Q: What does LDA give for tetragonal Ga$_{4}$NAs$_{2}$Sb (I$\bar{4}$, tetragonal)?
A: The G$_{VRH}$ is 46.15 GPa, the E$_{VRH}$ is 117.0 GPa, the elastic constant C$_{11}$ is 128.5 GPa, the elastic constant C$_{12}$ is 61.31 GPa, the elastic constant C$_{13}$ is 62.95 GPa and the elastic constant C$_{33}$ is 124.2 GPa.

Q: What does PBEsol give for tetragonal ZrPdGe$_{2}$ (P4/nmm, tetragonal)?
A: The G$_{VRH}$ is 72.01 GPa, the E$_{VRH}$ is 182.7 GPa, the elastic constant C$_{11}$ is 206.6 GPa, the elastic constant C$_{12}$ is 112.0 GPa, the elastic constant C$_{13}$ is 91.10 GPa and the elastic constant C$_{33}$ is 188.1 GPa.

Q: What does PET-OMat-S (machine-learned potential) give for monoclinic CsKH$_{2}$S$_{2}$ (Pm, monoclinic)?
A: The G$_{VRH}$ is 4.03 GPa, the E$_{VRH}$ is 10.79 GPa, the VRH Poisson's ratio is 0.339, the polycrystalline longitudinal sound velocity is 2.699 km/s, the transverse sound velocity v$_{t}$ of the polycrystalline aggregate is 1.331 km/s and the elastic-constant Debye temperature T$_{D}$ is 144.8 K.

Q: What does PET-OMat-S (machine-learned potential) give for orthorhombic Ga$_{3}$BP$_{3}$Sb (Amm2, orthorhombic)?
A: The G$_{VRH}$ is 47.66 GPa, the E$_{VRH}$ is 118.2 GPa, the VRH Poisson's ratio is 0.240, the H$_{V}$ (empirical estimate) is 7.196 GPa, the polycrystalline longitudinal sound velocity is 5.595 km/s and the transverse sound velocity v$_{t}$ of the polycrystalline aggregate is 3.272 km/s.

Task: estimate the MACE-MPA-0 (machine-learned potential) result for tetragonal CdGa$_{2}$PbAs$_{4}$ (I$\bar{4}$2m, tetragonal).
Answer: G$_{VRH}$ 17.03 GPa, E$_{VRH}$ 45.78 GPa, elastic constant C$_{11}$ 59.49 GPa, elastic constant C$_{12}$ 40.74 GPa, elastic constant C$_{13}$ 42.52 GPa and elastic constant C$_{33}$ 72.16 GPa

Q: What does PET-OMat-S (machine-learned potential) give for cubic Hf$_{2}$RuCu (Fm$\bar{3}$m, cubic)?
A: The G$_{VRH}$ is 40.98 GPa, the E$_{VRH}$ is 113.1 GPa, the elastic constant C$_{11}$ is 193.0 GPa, the elastic constant C$_{12}$ is 138.7 GPa, the elastic constant C$_{44}$ is 54.01 GPa and the VRH Poisson's ratio is 0.380.

Q: What does PBEsol give for Ca2HfSnO6 (C2/m)?
A: The G$_{VRH}$ is 86.65 GPa, the E$_{VRH}$ is 221.6 GPa, the VRH Poisson's ratio is 0.279, the polycrystalline longitudinal sound velocity is 6.732 km/s and the transverse sound velocity v$_{t}$ of the polycrystalline aggregate is 3.730 km/s.

Task: estimate the PET-OMat-S (machine-learned potential) result for Al5As2Sb3 (R3m).
Answer: G$_{VRH}$ 31.04 GPa, E$_{VRH}$ 78.29 GPa, elastic constant C$_{11}$ 99.42 GPa, elastic constant C$_{12}$ 33.65 GPa, elastic constant C$_{13}$ 28.63 GPa and elastic constant C$_{33}$ 111.4 GPa

Q: What does PBEsol give for trigonal GaAl$_{3}$SbAs$_{3}$ (P3m1, trigonal)?
A: The G$_{VRH}$ is 33.99 GPa, the E$_{VRH}$ is 86.78 GPa, the elastic constant C$_{11}$ is 112.8 GPa, the elastic constant C$_{12}$ is 45.77 GPa, the elastic constant C$_{13}$ is 32.21 GPa and the elastic constant C$_{33}$ is 136.6 GPa.

Task: estimate the PET-OMAD-S (machine-learned potential) result for cubic Sr$_{6}$ZrSe$_{8}$ (Fm$\bar{3}$m, cubic).
Answer: G$_{VRH}$ 30.13 GPa, E$_{VRH}$ 73.08 GPa, elastic constant C$_{11}$ 95.71 GPa, elastic constant C$_{12}$ 15.73 GPa, elastic constant C$_{44}$ 24.90 GPa and VRH Poisson's ratio 0.213

Task: estimate the PBEsol result for Na2RbRhCl6 (R3).
Answer: G$_{VRH}$ 6.48 GPa, E$_{VRH}$ 16.87 GPa, elastic constant C$_{11}$ 26.69 GPa, elastic constant C$_{12}$ 11.65 GPa and elastic constant C$_{13}$ 7.82 GPa

Task: estimate the SevenNet-l3i5 (machine-learned potential) result for tetragonal ScTaGa (P4/nmm, tetragonal).
Answer: G$_{VRH}$ 14.08 GPa, E$_{VRH}$ 39.70 GPa, elastic constant C$_{11}$ 81.18 GPa, elastic constant C$_{12}$ 75.50 GPa, elastic constant C$_{13}$ 47.87 GPa and elastic constant C$_{33}$ 171.2 GPa

Q: What does PET-MAD-S 1.6 (machine-learned potential) give for rhombohedral ordered K$_{0.2}$Na$_{0.8}$F (R$\bar{3}$m, rhombohedral)?
A: The G$_{VRH}$ is 29.28 GPa, the E$_{VRH}$ is 72.83 GPa, the elastic constant C$_{11}$ is 82.35 GPa, the elastic constant C$_{12}$ is 25.80 GPa, the elastic constant C$_{13}$ is 32.51 GPa and the elastic constant C$_{33}$ is 79.70 GPa.

Q: What does r2SCAN give for rock-salt CaO (Fm$\bar{3}$m, cubic)?
A: The G$_{VRH}$ is 82.35 GPa, the E$_{VRH}$ is 200.2 GPa, the elastic constant C$_{11}$ is 235.1 GPa, the elastic constant C$_{12}$ is 58.39 GPa, the elastic constant C$_{44}$ is 78.56 GPa and the VRH Poisson's ratio is 0.216.
As measured, it has a shear modulus of 81.2 GPa (lime, 298 K), a Young's modulus of 181 GPa (polycrystal, 273 K), a C11 of 224 GPa (cubic), a C12 of 58.1 GPa (Brillouin scattering), a C44 of 80.03 GPa (single crystal, 300 K, resonant ultrasound spectroscopy) and a Poisson's ratio of 0.21 (isotropic average of measured elastic constants).

Task: estimate the PBEsol result for triclinic Zn$_{3}$CdBi$_{2}$P$_{2}$N$_{8}$ (P1, triclinic).
Answer: G$_{VRH}$ 58.09 GPa, E$_{VRH}$ 153.2 GPa, VRH Poisson's ratio 0.319, polycrystalline longitudinal sound velocity 5.442 km/s and transverse sound velocity v$_{t}$ of the polycrystalline aggregate 2.807 km/s

Q: What does PBEsol give for In4AlAsBi4 (R3m)?
A: The G$_{VRH}$ is 15.40 GPa, the E$_{VRH}$ is 40.88 GPa, the elastic constant C$_{11}$ is 61.71 GPa, the elastic constant C$_{12}$ is 30.69 GPa, the elastic constant C$_{13}$ is 25.78 GPa and the elastic constant C$_{33}$ is 67.42 GPa.

Task: estimate the PET-OMat-S (machine-learned potential) result for tetragonal LaMgGa$_{2}$Al (I$\bar{4}$m2, tetragonal).
Answer: G$_{VRH}$ 39.26 GPa, E$_{VRH}$ 97.09 GPa, elastic constant C$_{11}$ 106.7 GPa, elastic constant C$_{12}$ 36.74 GPa, elastic constant C$_{13}$ 42.72 GPa and elastic constant C$_{33}$ 95.14 GPa

Q: What does PBEsol give for orthorhombic BaCa$_{2}$FeO$_{5}$ (Immm, orthorhombic) (remark: doubtful)?
A: The G$_{VRH}$ is 69.72 GPa, the E$_{VRH}$ is 177.0 GPa, the Γ-point frequency of the computational cell's topmost phonon branch is 588.2 cm^-1, the VRH Poisson's ratio is 0.269, the polycrystalline longitudinal sound velocity is 6.597 km/s and the transverse sound velocity v$_{t}$ of the polycrystalline aggregate is 3.708 km/s.

Task: estimate the PET-MAD-S 1.6 (machine-learned potential) result for cubic TiTaWCu (F$\bar{4}$3m, cubic).
Answer: G$_{VRH}$ 54.29 GPa, E$_{VRH}$ 147.2 GPa, elastic constant C$_{11}$ 218.8 GPa, elastic constant C$_{12}$ 146.2 GPa, elastic constant C$_{44}$ 71.15 GPa and VRH Poisson's ratio 0.356

Q: What does PET-OMAD-S+D3(BJ) (machine-learned potential) give for trigonal CaAg$_{2}$Se$_{2}$ (P$\bar{3}$m1, trigonal)?
A: The G$_{VRH}$ is 23.06 GPa, the E$_{VRH}$ is 62.00 GPa, the elastic constant C$_{11}$ is 103.1 GPa, the elastic constant C$_{12}$ is 56.58 GPa, the elastic constant C$_{13}$ is 48.21 GPa and the elastic constant C$_{33}$ is 88.59 GPa.

Task: estimate the PET-OMat-S (machine-learned potential) result for orthorhombic Rb$_{2}$K$_{2}$Sr$_{3}$CaSb$_{4}$ (Fmm2, orthorhombic).
Answer: G$_{VRH}$ 6.94 GPa, E$_{VRH}$ 18.01 GPa, Γ-point frequency of the computational cell's topmost phonon branch 178.2 cm^-1, ΔE$_{mix}$ vs. P4mm RbKCa$_{2}$Sb$_{2}$ and P4mm RbKSr$_{2}$Sb$_{2}$ 2.172 meV/atom, VRH Poisson's ratio 0.297 and polycrystalline longitudinal sound velocity 2.730 km/s

Task: estimate the PBEsol result for orthorhombic AlGaSbBi (I2$_{1}$2$_{1}$2$_{1}$, orthorhombic).
Answer: G$_{VRH}$ 25.69 GPa, E$_{VRH}$ 65.21 GPa, Γ-point frequency of the computational cell's topmost phonon branch 297.3 cm^-1, ΔE$_{mix}$ vs. P$\bar{4}$m2 Ga$_{2}$SbBi and P$\bar{4}$m2 Al$_{2}$SbBi 4.629 meV/atom, VRH Poisson's ratio 0.269 and polycrystalline longitudinal sound velocity 3.729 km/s

Task: estimate the PET-OMat-S (machine-learned potential) result for tetragonal ZrTaTi$_{2}$Ge$_{2}$ (P4mm, tetragonal).
Answer: G$_{VRH}$ 64.46 GPa, E$_{VRH}$ 167.8 GPa, elastic constant C$_{11}$ 181.9 GPa, elastic constant C$_{12}$ 136.6 GPa, elastic constant C$_{13}$ 89.84 GPa and elastic constant C$_{33}$ 276.9 GPa

Q: What does EAM (force field) give for trigonal Pt$_{2}$Fe$_{7}$ (P$\bar{3}$1m, trigonal) (remark: doubtful: the cell is unstable against strain in DFT)?
A: The G$_{VRH}$ is 32.92 GPa, the E$_{VRH}$ is 91.84 GPa, the elastic constant C$_{11}$ is 243.4 GPa, the elastic constant C$_{12}$ is 124.2 GPa, the elastic constant C$_{13}$ is 82.43 GPa and the elastic constant C$_{33}$ is 250.0 GPa.